DFT results

We ran DFT-PBEsol on Co8 Fe2 Nb1 W1 (space group P4̄m2) (periodic 1/1 multilayer) and found that its formation energy per atom is -0.03 eV/atom.
When Mg2SiGeO6 (space group C2/m) (1 + 1 superlattice) is calculated with DFT (r2SCAN), the formation energy per atom is -2.56 eV/atom.
When Al1 In1 Sn3 Sr2 (space group Cm) (periodic 1/1 multilayer) is calculated with rMS-RPBEl (remark: doubtful: it includes the strain energy of another functional's geometry), the formation energy per atom is -0.39 eV/atom.
We ran PET-OMat-S (machine-learned potential) on Y2AuMg (space group Fm-3m) and found that its formation energy per atom is -0.44 eV/atom.
When cubic LaAlO₃ (space group Pm3̄m) is calculated with rSCAN, the formation energy per atom is -3.70 eV/atom. Measurements on LaAlO3 (perovskite, R-3c) find a formation enthalpy of -1801.6 kJ/mol (298 K).
When Ba3 Pd8 Pt1 (space group R3̄m) is calculated with hybrid DFT (HSE06), the formation energy per atom is -0.63 eV/atom.
When IrSn4 (space group Ccce) is calculated with hybrid DFT (HSE06) (remark: doubtful: it includes the strain energy of another functional's geometry), the formation energy per atom is -0.24 eV/atom.
We ran DFT-PBEsol on B1 C1 Ga2 Hf4 (space group R3m) (periodic 2/2 multilayer) and found that its formation energy per atom is -0.60 eV/atom.
When As2 Mg1 (space group I4₁22) is calculated with DFT (r2SCAN), the formation energy per atom is -0.43 eV/atom.
We ran DFT (r2SCAN) on Bi1 Ge1 Hg1 Sb1 (space group I2₁2₁2₁) (periodic 1/1 multilayer) and found that its formation energy per atom is 0.14 eV/atom.
We ran hybrid DFT (HSE06) on Au2 Ba2 Cd1 Mg4 Zn1 (space group P4mm) (periodic 2/2 multilayer) and found that its formation energy per atom is -0.39 eV/atom.
When ZrTiPd4 (space group Cmmm) is calculated with DFT-PBEsol, the formation energy per atom is -0.68 eV/atom.
When Si2 Ti1 Zr1 (space group Pmn2₁) is calculated with LAK (remark: doubtful: it includes the strain energy of another functional's geometry), the formation energy per atom is -0.79 eV/atom.
When Ba1 Ge2 In1 Pt1 (space group I4mm) is calculated with MS2 (remark: doubtful: it includes the strain energy of another functional's geometry), the formation energy per atom is -0.63 eV/atom.
When Ir5 Mn2 Rh5 (space group Pmmm) (periodic 1/1 multilayer) is calculated with MACE-MPA-0 (machine-learned potential), the formation energy per atom is -0.11 eV/atom.
We ran hybrid DFT (HSE06) on Ga4 S1 Se4 Te1 (space group Imm2) (periodic 1/1 multilayer) and found that its formation energy per atom is -0.67 eV/atom.
When Ba2MgCu3P4 (space group P-4m2) is calculated with PET-OMAD-S (machine-learned potential), the formation energy per atom is -0.64 eV/atom.
When Al1 Sb2 Sc1 (space group P6₃mc) is calculated with DFT (r2SCAN), the formation energy per atom is -0.46 eV/atom.
We ran DFT (LDA) on As1 Bi1 Ge2 Se2 (space group P2₁/m) (periodic 2/2 multilayer) (remark: doubtful: it includes the strain energy of another functional's geometry) and found that its formation energy per atom is -0.02 eV/atom.
When Hf1 N1 Ti2 (space group Cmc2₁) is calculated with SevenNet-0 (machine-learned potential), the formation energy per atom is -1.04 eV/atom.
When Cu1 Ta1 Ti1 (space group P4/nmm) is calculated with DFT (LDA) (remark: doubtful: it includes the strain energy of another functional's geometry), the formation energy per atom is -0.06 eV/atom.
When Ba2 Br2 C1 N1 P1 (space group Cm) is calculated with DFT (r2SCAN), the formation energy per atom is -1.54 eV/atom.
We ran DFT (r2SCAN) on Ge1 Ir2 P2 Si1 (space group Pm) (periodic 2/2 multilayer) and found that its formation energy per atom is -0.59 eV/atom.
We ran DFT (LDA) on N2 Ta1 Y1 (space group P6₃/mmc) (remark: doubtful: it includes the strain energy of another functional's geometry) and found that its formation energy per atom is -1.86 eV/atom.
When Co1 Ge1 Si1 V1 (space group P2₁/m) (periodic 2/2 multilayer) is calculated with PET-OMat-S (machine-learned potential), the formation energy per atom is -0.30 eV/atom.
When Ag2 Al3 Cu1 Mo2 (space group P4mm) is calculated with hybrid DFT (HSE06), the formation energy per atom is 0.14 eV/atom.
We ran r2SCAN-L on ε-Fe₃C (remark: doubtful: it includes the strain energy of another functional's geometry) and found that its formation energy per atom is 0.09 eV/atom. Measurements on Fe3C (Pnma) find a formation enthalpy of 19 kJ/mol (powder, high-temperature reaction calorimetry).
We ran DFT-PBEsol on Fe2 Mo1 Ta4 W1 (space group P4/mmm) (periodic 1/1 multilayer) and found that its formation energy per atom is -0.14 eV/atom.
We ran DFT-PBEsol on O4 Sr1 (space group P2/m) (remark: doubtful: a reported test of magnetic order or of stability may not show what is said of it) and found that its formation energy per atom is -1.05 eV/atom.
When Co3 Ir3 Ti2 (space group R3̄m) (periodic 1/1 multilayer) is calculated with DFT (r2SCAN) (remark: doubtful: a missing or small moment may come from starting with too little spin, or none), the formation energy per atom is -0.41 eV/atom.
We ran DFT (r2SCAN) on Ge3 S2 Se2 Sn3 Te2 (space group Pmn2₁) (periodic 2/2 multilayer) and found that its formation energy per atom is -0.21 eV/atom.
We ran DFT (LDA) on Nb1 S1 (space group P6̄m2) and found that its formation energy per atom is -1.23 eV/atom.